[DFT-r2SCAN] barium antimonate [P3̄1m, No. 162]: formation enthalpy = -2.1 eV per atom
[DFT-r2SCAN] La2Gd4O9 [C2/m]: formation enthalpy = -3.7 eV per atom
[DFT-r2SCAN] C5 Sb2 Zr6 [P3̄m1, No. 164]: formation enthalpy = -0.9 eV per atom
[DFT-r2SCAN] Ba9Pd6N2 [R-3]: formation enthalpy = -0.5 eV per atom
[HSEsol] As1 Cu7 K40 O16 Se8 [P1, No. 1]: formation enthalpy = -1.1 eV per atom
[DFT-r2SCAN] silicon carbide [P6₃/mmc, No. 194]: formation enthalpy = -0.1 eV per atom [measured: SiC (phase not stated): formation enthalpy -65.3 kJ/mol (298 K)]
[DFT-r2SCAN] C8 Sc3 Zr6 [R3̄, No. 148]: formation enthalpy = -0.8 eV per atom
[DFT-r2SCAN] Pb1 Pt1 [P6₃/mmc, No. 194]: formation enthalpy = -0.3 eV per atom [measured: formation enthalpy -69.39 kJ/mol (high-temperature direct synthesis calorimetry)]
[r2SCAN+rVV10] TiSb2 [Pnnm]: formation enthalpy = -0.4 eV per atom
[DFT-r2SCAN] Al1 Na1 Se2 [Pna2₁, No. 33]: formation enthalpy = -1.2 eV per atom
[DFT-r2SCAN] La2 Mg1 Si2 [Cmmm, No. 65]: formation enthalpy = -0.6 eV per atom
[r2SCAN+D4] Mo1 Rh1 Te4 [C2/m, No. 12]: formation enthalpy = -0.3 eV per atom
[DFT-r2SCAN] Hf15 Sb16 Y16 [I4̄2m, No. 121], no spin: formation enthalpy = -0.8 eV per atom
[r2SCAN+rVV10] CsTi9N12 [C2/m]: formation enthalpy = -1.7 eV per atom
[DFT-r2SCAN] Al1 Nb1 O6 Re1 [Cmmm, No. 65]: formation enthalpy = -2.5 eV per atom
[r2SCAN+rVV10] 2H-WTe2 [P63/mmc]: formation enthalpy = -0.1 eV per atom [measured: WTe2 (Pmn21): formation enthalpy -38 kJ/mol (single crystal, 298.15 K, fluorine combustion calorimetry)]
[DFT-r2SCAN] B2AsP [P-4m2]: formation enthalpy = -0.3 eV per atom
[r2SCAN+U] pyrochlore Ho₂Mn₂O₇: formation enthalpy = -2.9 eV per atom
[DFT-r2SCAN] Ba1 Be1 O2 [R3̄c, No. 167]: formation enthalpy = -2.9 eV per atom
[DFT-HSE06] Ca3B2N4 [I213]: formation enthalpy = -1.1 eV per atom [measured: Ca3B2N4 (phase not stated): formation enthalpy -1062.1 kJ/mol (298 K, oxide melt solution calorimetry)]
[DFT-HSE06] C1 N3 Sr1 Th3 [I4/mmm, No. 139]: formation enthalpy = -1.1 eV per atom
[r2SCAN+U] O8 Sn1 Ti3 [Pmma, No. 51]: formation enthalpy = -2.9 eV per atom
[r2SCAN+rVV10] Ga1 Ni3 Sb1 [P6̄m2, No. 187]: formation enthalpy = -0.3 eV per atom
[DFT-r2SCAN] CaHf3N5 [Cmcm]: formation enthalpy = -1.6 eV per atom